Simulation summary

Ti4Ir7Co (C2/m), external pressure of 2.5 GPa by MACE-MPA-0 (machine-learned potential) -> volume 15 Å³ per atom
KSbN2O8 (R-3), (0001) in-plane biaxial strain of +3% by PBE -> volume 13 Å³ per atom
HfWTi2O8 (Imm2), -1.6% uniaxial strain along [010] by SevenNet-l3i5 (machine-learned potential) -> volume 12 Å³ per atom
In3Te4 (Fd-3m) by PBE -> volume 35 Å³ per atom
ZrTiSe4 (P2_1/m) by PBE -> volume 22 Å³ per atom [measured: ZrTiSe4 (P2/m): volume 23.13 Å³/atom (diffraction)]
BeLa2Sb2Te (P-6m2), external pressure of 1.5 GPa by r2SCAN+SOC -> volume 37 Å³ per atom
MgMnGe (P4/nmm) by PBE -> volume 16 Å³ per atom [measured: volume 17.21 Å³/atom (diffraction)]
InSc3O6 (R-3) by MACE-MPA-0 (machine-learned potential) -> volume 12 Å³ per atom
zinc-blende GaP (F-43m), (001) in-plane biaxial strain of -1.2% by PBE -> volume 21 Å³ per atom [measured: unstrained GaP (F-43m): volume 20.24 Å³/atom (diffraction)]
Hf4Ta2CN5 (P-3m1) by PBEsol -> volume 11 Å³ per atom
MgCd7Se3Te5 (Cm), +0.5% strain applied along the [010] axis by PBE -> volume 34 Å³ per atom
Sb (Pm-3m) by SevenNet-l3i5 (machine-learned potential) -> volume 30 Å³ per atom [measured: volume 31.55 Å³/atom (diffraction)]
Sr3ZrTi2O9 (Cmmm), -2.25% biaxial strain in the (001) plane by LDA -> volume 12 Å³ per atom
Co3NiGe4 (R3), +1.6% biaxial strain in the (0001) plane by PBEsol -> volume 12 Å³ per atom
WCu (Pm-3m) by MACE-MPA-0 (machine-learned potential) -> volume 14 Å³ per atom
CsLaCl4 (R-3m), external pressure of 3 GPa by rSCAN -> volume 31 Å³ per atom
InAlO3 (Cm) by SevenNet-l3i5+D3(BJ) (machine-learned potential) -> volume 11 Å³ per atom
BP (R-3m) by PBE -> volume 12 Å³ per atom [measured: BP (F-43m): volume 11.77 Å³/atom (diffraction)]
Ta3Ti2C5 (C2/m), +0.75% strain applied along the [010] axis by r2SCAN -> volume 11 Å³ per atom
Hg6S5Se (P3m1) by Stillinger-Weber (force field) -> volume 26 Å³ per atom
Sc3GaO6 (R3) by MACE-MPA-0+D3(BJ) (machine-learned potential) -> volume 11 Å³ per atom
Sn2BiTaO6 (Pmm2) by PBEsol -> volume 16 Å³ per atom
InAlN2 (Cm), (100) in-plane biaxial strain of +2.4% by PET-OMAD-S (machine-learned potential) -> volume 13 Å³ per atom
Ba2ZrTiO6 (Amm2), -3% biaxial strain in the (001) plane by PET-OMat-S (machine-learned potential) -> volume 14 Å³ per atom